First-principles data

TaNbC in P3m1, B substituting for C, 1 in 9; PBEsol; lattice constant a: 3.106 Å; lattice constant c: 4.942 Å; mean distance from the doped site to its 6 nearest neighbours: 2.212 Å; change in volume per atom: 0.513 %
Ca$_{3}$GeO in Imma, #74, Bi-on-Ge substitution, 1 in 6; r2SCAN; lattice constant a: 6.673 Å; lattice constant b: 9.460 Å; lattice constant c: 6.687 Å; mean distance from the doped site to its 12 nearest neighbours: 3.409 Å; change in volume per atom: 1.197 %
CoNiSi$_{4}$ in R$\bar{3}$m, #166; PBE; lattice constant a: 3.811 Å; lattice constant c: 18.71 Å; density: 4.869 g/cm³; mean distance to the nearest neighbour: 2.316 Å; shortest distance between two atoms: 2.302 Å
WGeSi in P4/mmm, #123, Al-on-Ge substitution, 1 in 8; PBEsol; lattice constant a: 3.254 Å; lattice constant c: 8.027 Å; mean distance from the doped site to its 10 nearest neighbours: 2.667 Å; change in volume per atom: -0.068 %
K2MgZnF6 in Fm-3m; r2SCAN; lattice constant a: 8.026 Å
ordered Sn$_{0.5}$Ge$_{0.5}$O$_{2}$ in Cmmm, #65, Sb-on-Ge substitution, 1 in 4; PBE; lattice constant a: 6.644 Å; lattice constant b: 6.734 Å; lattice constant c: 3.144 Å; mean distance from the doped site to its 6 nearest neighbours: 2.048 Å; change in volume per atom: 5.083 %
ZnPtF6 in R-3, Mn substituting for Zn, 1 in 4; PBEsol; lattice constant a: 5.045 Å; lattice constant c: 13.78 Å; mean distance from the doped site to its 6 nearest neighbours: 2.003 Å; change in volume per atom: 2.086 %
InAl5N6 in P3m1, Ge substituting for Al (site 1 of 5), 1 in 20; PBEsol; lattice constant a: 3.172 Å; lattice constant c: 15.55 Å; mean distance from the doped site to its 4 nearest neighbours: 1.898 Å; change in volume per atom: 0.390 %
rhombohedral perovskite CsGeI$_{3}$; r2SCAN; lattice constant a: 8.457 Å; lattice constant c: 10.95 Å; vs measured: a = 8.358, c = 10.61 Å (293 K, diffraction)
NbWMo$_{2}$S$_{8}$ in Pmm2, #25, I-on-S substitution (site 4 of 4), 1 in 16; PBE+D3(BJ); lattice constant a: 3.204 Å; lattice constant b: 12.25 Å; lattice constant c: 5.551 Å; mean distance from the doped site to its 3 nearest neighbours: 2.745 Å; change in volume per atom: 3.371 %
rock-salt ZnO in Fm-3m, Al substituting for Zn, 1 in 16; r2SCAN; lattice constant a: 4.284 Å; mean distance from the doped site to its 6 nearest neighbours: 1.959 Å; change in volume per atom: 0.544 %
LaNi2Ge2 in I4/mmm; PBEsol; lattice constant a: 4.154 Å; lattice constant c: 9.781 Å; density: 7.903 g/cm³; mean distance to the nearest neighbour: 2.533 Å; shortest distance between two atoms: 2.364 Å; vs measured: a = 4.187, c = 9.918 Å (CeAl2Ga2 type)
corundum-type In$_{2}$O$_{3}$; PBEsol; lattice constant a: 5.517 Å; lattice constant c: 14.54 Å; density: 7.220 g/cm³; mean distance to the nearest neighbour: 2.132 Å; shortest distance between two atoms: 2.132 Å; vs measured: a = 5.487, c = 14.51 Å (α, corundum), density = 7.31 g/cm³ (rhombohedral, calculated from the unit cell)
LiC in Immm, under -1.5% of biaxial strain in the (100) plane; PBE; lattice constant a: 3.668 Å; lattice constant b: 4.757 Å; lattice constant c: 5.286 Å; vs measured: LiC (Immm): a = 3.652, b = 4.831, c = 5.434 Å (diffraction, on the paper's own axes)
ordered Ta$_{0.5}$Nb$_{0.5}$C in P$\bar{6}$m2, #187, vanadium-on-Nb substitution, 1 in 8; r2SCAN; lattice constant a: 3.682 Å; lattice constant c: 4.409 Å; mean distance from the doped site to its 5 nearest neighbours: 2.088 Å; change in volume per atom: -1.185 %
W4S7Se in P3m1, Cl substituting for Se, 1 in 4; PBE+D3(BJ); lattice constant a: 3.160 Å; lattice constant c: 24.49 Å; mean distance from the doped site to its 3 nearest neighbours: 2.510 Å; change in volume per atom: -0.340 %
La3LuO6 in Cm; LDA; lattice constant a: 13.36 Å; lattice constant b: 3.836 Å; lattice constant c: 6.542 Å
TiMoN2 in P-3m1; LDA; lattice constant a: 2.813 Å; lattice constant c: 5.495 Å; density: 7.576 g/cm³; mean distance to the nearest neighbour: 2.114 Å; shortest distance between two atoms: 2.100 Å
RbMg$_{4}$YSb$_{4}$ in P2/m, #10; PBEsol; lattice constant a: 7.638 Å; lattice constant b: 4.665 Å; lattice constant c: 8.187 Å; density: 4.319 g/cm³; mean distance to the nearest neighbour: 2.912 Å; mean distance from Y to its 6 nearest neighbours: 3.213 Å
RuNiAl$_{2}$, thin (110)-oriented layer, about 10 Å thick; PBEsol; lattice constant a: 4.201 Å; lattice constant b: 5.675 Å; mean distance to the nearest neighbour: 2.487 Å; height between the outermost atoms: 8.430 Å
Zr3Cu2Zn in Fd-3m; PBEsol; lattice constant a: 11.73 Å
Ta$_{2}$TiC$_{3}$ in Immm, #71; r2SCAN; lattice constant a: 3.130 Å; lattice constant b: 4.427 Å; lattice constant c: 9.391 Å; density: 11.38 g/cm³; mean distance to the nearest neighbour: 2.200 Å; shortest distance between two atoms: 2.199 Å
TiW$_{2}$ in Fmmm, #69; PBEsol; lattice constant a: 3.140 Å; lattice constant b: 4.491 Å; lattice constant c: 13.35 Å; density: 14.66 g/cm³; mean distance to the nearest neighbour: 2.713 Å; shortest distance between two atoms: 2.703 Å
ordered AlTa$_{0.5}$Nb$_{0.5}$N$_{2}$O in P1, #1, C-on-N substitution (site 2 of 4), 12.5% C; PBE; lattice constant a: 5.521 Å; lattice constant b: 5.834 Å; lattice constant c: 5.857 Å; mean distance from the doped site to its 3 nearest neighbours: 1.985 Å; change in volume per atom: 1.901 %
ordered CdS$_{0.5}$Se$_{0.5}$ in Cm, #8; r2SCAN; lattice constant a: 15.69 Å; lattice constant b: 4.256 Å; lattice constant c: 7.366 Å; density: 5.135 g/cm³; mean distance to the nearest neighbour: 2.579 Å; β of the conventional cell: 118.0 °
AgCuAl2 in P4mm, Li substituting for Ag, 25% Li; rev-vdW-DF2; lattice constant a: 2.799 Å; lattice constant c: 7.714 Å; mean distance from the doped site to its 12 nearest neighbours: 2.802 Å; change in volume per atom: -0.832 %
ordered Ge$_{0.75}$Sn$_{0.25}$ in P3m1, #156; PBEsol; lattice constant a: 4.152 Å; lattice constant c: 6.877 Å
In$_{6}$Te$_{3}$Se$_{2}$S in Cm, #8; PBE+D3(BJ); lattice constant a: 11.93 Å; lattice constant b: 4.249 Å; lattice constant c: 14.11 Å; density: 6.231 g/cm³; mean distance to the nearest neighbour: 2.726 Å; β of the conventional cell: 109.9 °
CuAu-ordered GaP$_{0.5}$As$_{0.5}$; LDA; lattice constant a: 3.886 Å; lattice constant c: 5.497 Å
RhCo$_{2}$ in P3m1, #156, Ni-on-Rh substitution (site 2 of 4), 25% Ni; PBEsol; lattice constant a: 2.554 Å; lattice constant c: 24.21 Å; mean distance from the doped site to its 12 nearest neighbours: 2.534 Å; change in volume per atom: -2.223 %
BaSr2Ti3O9 in P-3m1, Cl substituting for O (site 2 of 2), 1 in 18; PBE; lattice constant a: 5.729 Å; lattice constant c: 6.972 Å; mean distance from the doped site to its 2 nearest neighbours: 2.442 Å; change in volume per atom: 4.392 %
TiMo3C2N2 in P-3m1, O substituting for C, 25% O; r2SCAN; lattice constant a: 2.886 Å; lattice constant c: 11.35 Å; mean distance from the doped site to its 6 nearest neighbours: 2.262 Å; change in volume per atom: 0.067 %